DFT results

Fe2WGe in Fm-3m; DFT-PBE; largest atomic moment: 1.04 μB; magnetisation: 0.43 T; size of the spin polarisation at Fermi level: 84 %; lead of parallel spins over the best other order: 15 meV per magnetic atom
KPdVF7 in C2/c; r²SCAN+U; formation energy: -2.61 eV per atom
Ni2P2O7 in P-31m; r²SCAN+rVV10; volume: 11.6 Å³ per atom; vs expt.: Ni2P2O7 (P21/c): volume 10.68 Å³/atom (diffraction)
Sn2SbSe2I3 in Cmc21; r²SCAN+rVV10; formation energy: -0.44 eV per atom
α-NaAlH4; DFT-PBE; bulk modulus: 19 GPa
PbF2 in P21/m; DFT-HSE06; theoretical least direct gap: 5.65 eV; density: 7.34 g/cm³; energy above competing phases: 39 meV/atom; vs expt.: PbF2 (cubic, Fm-3m): band gap 5.0 eV; PbF2 (phase not stated): density 8.24 g/cm³ (298 K)
Li2FeO3 in R-3c; DFT-r2SCAN; formation energy: -1.79 eV per atom
CsCuO2 in Cmcm; DFT-PBE; volume: 22.9 Å³ per atom; vs expt.: volume 21.59 Å³/atom (diffraction)
Ge2SeS in R3m; a fit to the RPA's screening (on r²SCAN's bands); inverse range of the screening: 1.25 Å⁻¹
HfS3 in P63/mmc; r²SCAN+rVV10; magnetic moment: 0.00 μB per atom
K3Na2Mn5O10 in Pmmn; r²SCAN+U+rVV10; volume: 12.0 Å³ per atom
Gd3Ni in Pnma; DFT-PBE; formation energy: -0.23 eV per atom
CrO3 in Ama2; r²SCAN+rVV10; bulk modulus: 23 GPa
ScFeInAl4 in P4/mmm; DFT-r2SCAN; bulk modulus: 91 GPa
LaLuS3 in Cmcm; a fit to the RPA's screening (on r²SCAN's bands); inverse range of the screening: 1.31 Å⁻¹
Li2CrH7 in I4/mmm; DFT-HSE06; theoretical band gap: 1.94 eV
EuMgPd in Pnma; DFT-PBE; magnetic moment: 2.34 μB per atom
Sc2V3F15 in Pmm2; r²SCAN+U; theoretical band gap: 1.77 eV
Fe7Sb in Im-3m; DFT-r2SCAN; formation energy: 0.07 eV per atom
KBa2Al2F11 in I4/mmm; DFT-r2SCAN; volume: 15.5 Å³ per atom
NiMoO4 in C2/m; r²SCAN+U (remark: the magnetic order is undecided); largest atomic moment: 1.71 μB; magnetisation: 0.30 T; lead of parallel spins over the best other order: 0.0 meV per magnetic atom; vs expt.: ordered moment 1.45 μB (for Ni, 1.5 K, neutron powder diffraction)
Ce2FeCo3 in R-3m, no spin; DFT-PBE; formation energy: -0.16 eV per atom
CuMnF4 in P21/c; DFT-r2SCAN; density: 4.42 g/cm³; energy above competing phases: -16 meV/atom; cohesive energy: 4.15 eV/atom
Sr3Al2N4 in Pnna; DFT-HSE06; volume: 15.6 Å³ per atom